* orthorhombic Sc3AlN4 (Pmmm, No. 47), +1.5% (100) biaxial strain, out-of-plane dimension fixed: r²SCAN (remark: without LO-TO splitting) highest Γ-point phonon frequency 682 cm^-1
* orthorhombic ZnAg3 (Cmmm, No. 65), lattice parameters set to AuAg3 values: PET-OMat-S (machine-learned potential) (remark: without LO-TO splitting) highest Γ-point phonon frequency 163 cm^-1
* cubic SrTiO3 (Pm-3m), -0.5% uniaxial strain along [001]: GGA-PBEsol (remark: without LO-TO splitting) highest Γ-point phonon frequency 543 cm^-1 [experimental value: unstrained SrTiO3 (cubic perovskite, Pm-3m): highest zone-centre phonon = 544 cm⁻¹ (single crystal, 300 K, infrared ellipsometry)]
* orthorhombic Fe3CoPt4Ni4 (Pmm2, No. 25): PET-OMat-S (machine-learned potential) (remark: without LO-TO splitting) highest Γ-point phonon frequency 255 cm^-1
* rhombohedral Cd2PCl (R3m, No. 160): PBE+D3(BJ) (remark: without LO-TO splitting) highest Γ-point phonon frequency 298 cm^-1
* tetragonal AgI, +3% equibiaxial strain in (001): PBE+D3(BJ) (remark: without LO-TO splitting) highest Γ-point phonon frequency 117 cm^-1 [experimental value: AgI (P63mc): highest zone-centre phonon = 112 cm⁻¹ (nanostructure, Raman scattering)]
* trigonal Te: r²SCAN (remark: without LO-TO splitting) highest Γ-point phonon frequency 142 cm^-1 [experimental value: highest zone-centre phonon = 141.2 cm⁻¹ (powder, Raman)]
* trigonal AuScSe2 (P3m1, No. 156), +1.2% equibiaxial strain in (11-20): GGA-PBEsol (remark: without LO-TO splitting) highest Γ-point phonon frequency 277 cm^-1
* orthorhombic Ga4SnSiO10 (Amm2, No. 38), lattice parameters set to Al4SnSiO10 values: GGA-PBEsol (remark: without LO-TO splitting) highest Γ-point phonon frequency 957 cm^-1
* rhombohedral SnPbSe2 (R-3m, No. 166): GGA-PBE (remark: without LO-TO splitting) highest Γ-point phonon frequency 136 cm^-1
* α2-Ti3Ga, under uniaxial strain of -1.5% in the [11-20] direction: GGA-PBEsol (remark: without LO-TO splitting) highest Γ-point phonon frequency 290 cm^-1
* orthorhombic Li2SeO4 (Cmcm, No. 63), lattice parameters set to Li2SO4 values: GGA-PBEsol (remark: without LO-TO splitting) highest Γ-point phonon frequency 923 cm^-1
* fluorite-type CoSi2 (Fm-3m), -4.5% biaxial strain in the (001) plane: AM05 (remark: without LO-TO splitting) highest Γ-point phonon frequency 414 cm^-1
* trigonal InGaAlP3 (P3m1, No. 156), +2% equibiaxial strain in (0001): GGA-PBEsol (remark: without LO-TO splitting) highest Γ-point phonon frequency 425 cm^-1
* monoclinic Ge2Si3 (C2/m, No. 12): Tersoff (force field) (remark: without LO-TO splitting) highest Γ-point phonon frequency 525 cm^-1
* rhombohedral Ga2TeS (R-3m, No. 166): GGA-PBEsol (remark: without LO-TO splitting) highest Γ-point phonon frequency 164 cm^-1
* tetragonal Pb2CuIn (P4/mmm, No. 123): MACE-MPA-0 (machine-learned potential) (remark: without LO-TO splitting) highest Γ-point phonon frequency 101 cm^-1
* rhombohedral TaNbB2 (R-3m, No. 166): GGA-PBE (remark: without LO-TO splitting) highest Γ-point phonon frequency 684 cm^-1
* L12 PdFe3 (Pm-3m, No. 221): r²SCAN+rVV10 (remark: without LO-TO splitting) highest Γ-point phonon frequency 286 cm^-1
* monoclinic HfZr2TiSi4 (Pm, No. 6): PET-OMat-S (machine-learned potential) (remark: without LO-TO splitting) highest Γ-point phonon frequency 400 cm^-1
* trigonal SnGe7Si4 (P3m1, No. 156): PET-MAD-S 1.6 (machine-learned potential) (remark: without LO-TO splitting) highest Γ-point phonon frequency 397 cm^-1
* trigonal MgCd2ZnS4 (P3m1, No. 156): GGA-PBEsol (remark: without LO-TO splitting) highest Γ-point phonon frequency 374 cm^-1
* Y2CdS4 thiospinel, P = 0.5 GPa: GGA-PBEsol (remark: without LO-TO splitting) highest Γ-point phonon frequency 336 cm^-1
* trigonal Cd2SeTe (P3m1, No. 156), +1.5% equibiaxial strain in (0001): GGA-PBE (remark: without LO-TO splitting) highest Γ-point phonon frequency 163 cm^-1
* tetragonal Hf2Cd (I4/mmm, No. 139): PET-OMAD-S (machine-learned potential) (remark: without LO-TO splitting) highest Γ-point phonon frequency 141 cm^-1
* hexagonal ScAgO3 (P63cm, No. 185): MACE-MPA-0 (machine-learned potential) (remark: without LO-TO splitting) highest Γ-point phonon frequency 582 cm^-1
* Pb2HfSnO6 (P4/mmm): MACE-MPA-0 (machine-learned potential) (remark: without LO-TO splitting) highest Γ-point phonon frequency 753 cm^-1
* wurtzite InN (P63mc, No. 186), -1.2% equibiaxial strain in (0001): GGA-PBE (remark: without LO-TO splitting) highest Γ-point phonon frequency 551 cm^-1 [experimental value: InN (F-43m): highest zone-centre phonon = 457 cm⁻¹ (film, Raman scattering)]
* tetragonal Hg2SeS (P-4m2, No. 115), -1.2% equibiaxial strain in (100): SevenNet-l3i5 (machine-learned potential) (remark: without LO-TO splitting) highest Γ-point phonon frequency 216 cm^-1
* Sn2Ge3SiN8 (Cm), +1.5% biaxial strain in the (001) plane: GGA-PBEsol (remark: without LO-TO splitting) highest Γ-point phonon frequency 834 cm^-1
* MoSSe, free-standing 2D crystal, both in-plane lattice constants changed by +2.4%: GGA-PBEsol (remark: without LO-TO splitting) highest Γ-point phonon frequency 428 cm^-1
* trigonal W2Ta (P-3m1, No. 164): EAM (force field) (remark: without LO-TO splitting) highest Γ-point phonon frequency 186 cm^-1